formula & space group & case & functional & remark & result & measured \\
\hline
CoPd3Si8 & Pm-3m, no. 221 & - & DFT-HSE06 & - & ΔHf -0.27 eV atom⁻¹ & - \\
ZrInAl2 & P4/mmm & - & DFT-PBEsol & - & ΔHf -0.35 eV atom⁻¹ & - \\
AgInSe2O8 & C2/m & - & MACE-MPA-0 (machine-learned potential) & - & lowest zone-center optical phonon frequency (negative if imaginary) 25.63 cm^-1 & - \\
Cd4Zn2SeS3Te2 & C2, no. 5 & - & MACE-MPA-0 (machine-learned potential) & - & lowest zone-center optical phonon frequency (negative if imaginary) 34.89 cm^-1 & - \\
Sc8CuRuRh2 & I4/mmm, no. 139 & - & r2SCAN+SOC & - & mean density of states in a window of roughly ±0.4 eV centred on EF 0.988 states/eV per atom & - \\
RhCu2Ga & P4/mmm, no. 123 & - & DFT-PBEsol & - & mean density of states in a window of roughly ±0.2 eV centred on EF 0.228 states/eV per atom; mean Fermi velocity ⟨vF⟩ 6.644 10⁵ m/s & - \\
Ac2O3 & P-3m1, no. 164 & P = 16 GPa & rMGGAC & - & computed direct gap Eg,dir 4.398 eV & - \\
BaLaZn2Si2 & P-3m1, no. 164 & +1% equibiaxial strain in (0001) & DFT-HSE06 & - & computed bandgap 0.00 eV & - \\
Mg2ScPd3 & P4/mmm, no. 123 & +3% uniaxial strain parallel to [110] & DFT-r2SCAN & doubtful & strain energy 5.502 meV/atom & - \\
Nb4AlC2As & P-6m2 & - & MACE-MPA-0 (machine-learned potential) & - & ΔHf -0.59 eV atom⁻¹ & - \\
CsKNaAu3Bi2 & R3m, no. 160 & - & DFT-PBEsol & - & harmonic mean of the directional hole effective masses 0.111 m_e; polycrystalline shear modulus in the Voigt-Reuss-Hill approximation 10.84 GPa; Hill Young's modulus EH 27.84 GPa; maximum zone-centre vibrational frequency of the computational cell 163.5 cm^-1; excess enthalpy over a mechanical mixture of R-3m CsNa2Au3Bi2 and R-3m CsK2Au3Bi2 9.141 meV/atom; ν (Hill average) 0.284 & - \\
MoV2N & P4/nmm & - & DFT-r2SCAN & - & atomic volume 11.6 A^3/atom & - \\
RhAs & P6_3/mmc, no. 194 & - & DFT-PBEsol & - & mean density of states in a window of roughly ±0.2 eV centred on EF 0.582 states/eV per atom; mean Fermi velocity ⟨vF⟩ 5.921 10⁵ m/s & - \\
ordered Sn2ZnSe0.5Te2.5 & P3m1, no. 156 & - & DFT-PBEsol & without LO-TO splitting & highest phonon wavenumber at q = 0 (without LO–TO splitting) 140 cm^-1 & - \\
Pt5Pd3 & R-3m, no. 166 & - & EAM (force field) & - & atomic volume 14.8 A^3/atom & - \\
CsCu3O2 & P-3m1, no. 164 & - & PBEsol+D3(BJ) & - & atomic volume 18.9 A^3/atom & volume 21.65 Å³/atom (diffraction) \\